Computed values

DFT-r2SCAN predicts that the (001) surface of AuBe in P213 (11.6 Å film) has a WF of 4.75 eV.

DFT-HSE06 predicts that a sheet of LuNbS6 in Pm (1 layer) has a WF of 6.20 eV.

PBE+D3(BJ) predicts that a two-dimensional structure of Mo₂TaS₅Se in No. 8 (1 layer) (remark: doubtful) has a WF of 5.80 eV.

DFT (LDA) gives a (010) slab of AlGa₂AsSb₂ (about 9 Å thick ({100} on the underlying tetragonal axes), with N for the outermost As) a WF of 4.72 eV.

DFT-r2SCAN predicts that the (100) face of WHfO₄ in No. 65 (10.1 Å film) has a WF of 4.78 eV.

DFT-PBEsol gives a (110) slab of PbAgLi₂ (about 9 Å thick) a WF of 4.03 eV.

DFT-PBE predicts that the (110) face of Al₅Cu₃Ni₂ in No. 123 (6.2 Å film) has a WF of 4.59 eV.

RPBE predicts that a two-dimensional structure of VNb₃S₄Se₄ (remark: doubtful) has a WF of 5.27 eV.

PBE+D3(BJ) predicts that the (100) face of Ga₃N₂As in No. 119 (5.3 Å film) has a WF of 4.17 eV.

DFT (LDA) gives a (010) slab of NiPtSi₂ (about 12 Å thick (on the ordered crystal's own axes)) a WF of 5.00 eV.

DFT-PBEsol predicts that the (111) surface of Co in Fm-3m (8.1 Å film) has a WF of 5.09 eV. Experimentally, Co (fcc, Fm-3m) has a work function of 5 eV.

DFT-PBEsol predicts that a (110) slab of NbO (about 8 Å thick, with W for the outermost Nb) has a WF of 4.50 eV.

optB88-vdW gives a (110) film of MgTiAgTl (about 10 Å thick) a WF of 4.33 eV.

DFT (LDA) predicts that the (100) surface of Pt2GeSi in Pmn21 (5.4 Å film) has a WF of 5.01 eV.

DFT-PBEsol gives the (112̄0) face of ZrSiC₂ in No. 156 (5.0 Å film) a WF of 3.56 eV.

DFT-PBEsol gives a (11-20) film of PdAu (about 7 Å thick ({110} on the underlying cubic axes)) a WF of 5.03 eV.

DFT-r2SCAN gives a sheet of HfVS4 in C2/m (1 layer) a WF of 6.12 eV.

DFT (LDA) predicts that the (010) surface of orthorhombic NiGe in Pnma (3.5 Å film) has a WF of 5.10 eV.

DFT-r2SCAN gives the (010) surface of Ca2Cu in Pnma (8.3 Å film) a WF of 2.97 eV.

DFT-PBE gives a (101̄1) slab of Ga₂La (about 9 Å thick, with Ag for the outermost Ga) a WF of 3.44 eV.

DFT-r2SCAN predicts that the (111) face of bcc In (5.5 Å film) has a WF of 4.20 eV. As measured, In (tetragonal, In type, I4/mmm) has a work function of 4.08 eV.

DFT-r2SCAN predicts that the (010) face of NiCoB in No. 46 (4.9 Å film) (remark: doubtful) has a WF of 4.16 eV.

r²SCAN+D3(BJ) gives the (001) surface of rock-salt GeC in Fm-3m (15.2 Å film) a WF of 4.63 eV.

revPBE predicts that the (010) face of orthorhombic Mo₂C (12.1 Å film) has a WF of 3.61 eV. In experiments on Mo2C (phase not stated), the work function is 4.74 eV.

DFT-r2SCAN predicts that the (010) face of V₂Hf₂CN₃ in No. 12 (6.1 Å film) has a WF of 3.57 eV.

DFT-r2SCAN predicts that the (100) face of SnSi₄C₃Ge₂ in No. 119 (6.9 Å film) has a WF of 4.60 eV.

DFT-PBEsol gives the (001) face of Pd in No. 225 (9.7 Å film) a WF of 5.22 eV. In experiments on Pd (Fm-3m), the work function is 5.33 eV (from a review of measurements).

DFT-r2SCAN predicts that S-site I (site 1 of 3) in a sheet of Sn₂TaS₃Se₃ (1 in 9) (remark: doubtful) has a WF of 5.41 eV.

r²SCAN+SOC gives the (100) face of TlCu₂Se₂ in No. 139 (5.7 Å film) a WF of 5.32 eV.

PBE+SOC gives a (100) slab of ordered W₀.₅Mo₀.₅Si₂ (about 8 Å thick ({001} on the underlying tetragonal axes), with Al for the outermost Si) a WF of 3.29 eV.

DFT-PBEsol predicts that the (010) face of MnP-type PtSi (7.2 Å film) has a WF of 4.93 eV. Experimentally, PtSi (Pnma) has a work function of 4.97 eV.

DFT-r2SCAN predicts that a (111) slab of Ru (about 11 Å thick, with Cu for the outermost Ru) has a WF of 4.70 eV.